DFT results

HSE06 gives a Pd_Bi^{0} center in BiGaPd2Ti2 (space group I-42d, no. 122) (24-atom cell) a calculated max. energy gap near E_F of 0.219 eV and a calculated HOMO-LUMO energy gap ΔE_HL of 0.000 eV.

r²SCAN predicts that a Rb_Cs center (next to 1 Cl and 5 I) in ClCs4I3 (space group Cmmm, no. 65) (1 in 16) has a calculated max. energy gap near E_F of 4.372 eV and a calculated HOMO-LUMO energy gap ΔE_HL of 4.372 eV.

HSE06+D3(BJ) predicts that a Br_Se center (site 2 of 4) in GaInSe2 (space group P-6m2, no. 187) (1 in 24) (remark: doubtful) has a calculated max. energy gap near E_F of 1.008 eV.

HSE06 gives Pb substituting for Cd in stannite Cu2CdGeSe4 (space group I-42m) (1 in 4) a calculated max. energy gap near E_F of 0.382 eV and a calculated HOMO-LUMO energy gap ΔE_HL of 0.382 eV. When undoped Cu2CdGeSe4 (I-42m) is measured, the band gap is 1.14 eV (powder, external quantum efficiency edge).

HSE12s predicts that a Ge_Ni center in Ba3NiO4 (space group R-3c, no. 167) (1 in 4) has a calculated max. energy gap near E_F of 2.936 eV, a calculated HOMO-LUMO energy gap ΔE_HL of 2.936 eV, a total spin magnetic moment of the cell of 6 μB and a maximum local spin moment of 1.657 μB.

optB86b-vdW predicts that a v_Se^{0} center (next to 2 Cd and 2 Zn) in Cd3Se4Zn (space group Amm2, no. 38) (32-atom cell) has a calculated max. energy gap near E_F of 0.909 eV and a calculated HOMO-LUMO energy gap ΔE_HL of 0.909 eV.

GW (G₀W₀@r2SCAN) predicts that a v_Pt^{0} center in PtS2 (space group Fd-3m, no. 227) (24-atom cell) (remark: doubtful: the cell, or its vacuum, may be too small for this result) has a calculated max. energy gap near E_F of 0.845 eV and a calculated HOMO-LUMO energy gap ΔE_HL of 0.845 eV. In the lab, undoped PtS2 (P-3m1) shows a band gap of 0.7 eV (powder, quoted from Hulliger).

HSE06 predicts that a Ga_Hg center (site 1 of 2) in BeHg6Te7 (space group R3, no. 146) (1 in 12) has a calculated max. energy gap near E_F of 0.322 eV and a calculated HOMO-LUMO energy gap ΔE_HL of 0.000 eV.

LDA gives a Sn_Ga center in GaLiSe4Zn2 (space group I-42m, no. 121) (1 in 4) a calculated max. energy gap near E_F of 1.012 eV and a calculated HOMO-LUMO energy gap ΔE_HL of 0.000 eV.

r2SCAN+D3(BJ)-ATM predicts that Al5AsGa3P7 (space group R3m, no. 160) has a calculated max. energy gap near E_F of 1.756 eV and a calculated HOMO-LUMO energy gap ΔE_HL of 1.756 eV.

HSE06 gives a v_O^{0} center (3-fold site) in CaIn2O6Ti (space group R3, no. 146) (40-atom cell) a calculated max. energy gap near E_F of 2.748 eV and a calculated HOMO-LUMO energy gap ΔE_HL of 2.748 eV.

SOGGA gives a Te_Cl center (site 2 of 2) in Cl3Cs2I3Zr (space group Fmm2, no. 42) (8.33% Te) (remark: doubtful) a calculated max. energy gap near E_F of 1.052 eV.

DD-r2SCANH predicts that α-AgGaO2 has a calculated max. energy gap near E_F of 2.310 eV and a calculated HOMO-LUMO energy gap ΔE_HL of 2.310 eV. As measured, AgGaO2 (R-3m) has a band gap of 2.4 eV (α).

r²SCAN gives a Sc_Zn center in LN-type O3SnZn (1 in 8) a calculated max. energy gap near E_F of 1.904 eV and a calculated HOMO-LUMO energy gap ΔE_HL of 0.000 eV. In the lab, undoped O3SnZn (R3c) shows a band gap of 3.4 eV.

LDA predicts that a v_Se^{0} center (site 1 of 2) in CsLi2RbSe2 (space group P4mm, no. 99) (48-atom cell) has a calculated max. energy gap near E_F of 1.609 eV and a calculated HOMO-LUMO energy gap ΔE_HL of 0.680 eV.

HSE12s+SOC gives AlAs2In3Sb2 (space group Amm2, no. 38) a calculated max. energy gap near E_F of 0.302 eV and a calculated HOMO-LUMO energy gap ΔE_HL of 0.302 eV.